First-principles data

[HSE06 hybrid DFT] post-perovskite CaPtO3: bulk modulus = 170 GPa
[optB88-vdW] gamma-Ge3N4 (Fd-3m): bulk modulus = 212 GPa [experimental value: bulk modulus 296 GPa (γ)]
[vdW-DF2] BaZnF4 (Cmc21): bulk modulus = 55 GPa
[AM05] Cu6Sn5 (C2/c): bulk modulus = 95 GPa [experimental value: bulk modulus 84.4 GPa (ultrasonic pulse-echo)]
[B3LYP] YbTe (Fm-3m): bulk modulus = 35 GPa [experimental value: bulk modulus 46 GPa (298 K)]
[optB88-vdW] galaxite (MnAl2O4): bulk modulus = 187 GPa [experimental value: bulk modulus 200 GPa (single crystal, Brillouin scattering)]
[r²SCAN0] alpha-Zr: bulk modulus = 100 GPa [experimental value: bulk modulus 91 GPa (hexagonal)]
[PBE+D3] europium iron garnet (Eu3Fe5O12): bulk modulus = 133 GPa [experimental value: bulk modulus 155 GPa (garnet, single crystal, 298 K, from single-crystal stiffnesses)]
[DFT (PBEsol)] gadolinium gallium garnet (Gd3Ga5O12): bulk modulus = 167 GPa [experimental value: bulk modulus 172 GPa (garnet, single crystal, 298 K, from single-crystal stiffnesses)]
[r²SCAN, Reuss's bound at 300 K] Be4B (P4/nmm): bulk modulus = 132 GPa [experimental value: bulk modulus 132 GPa (ceramic, contains BeO and BeB2 impurities and some porosity)]
[DFT (PBE)] jadarite NaLiHSiB3O8: bulk modulus = 53 GPa
[BEEF-vdW] Re2C (P63/mmc): bulk modulus = 393 GPa [experimental value: bulk modulus 375 GPa (single crystal, single-crystal XRD under compression)]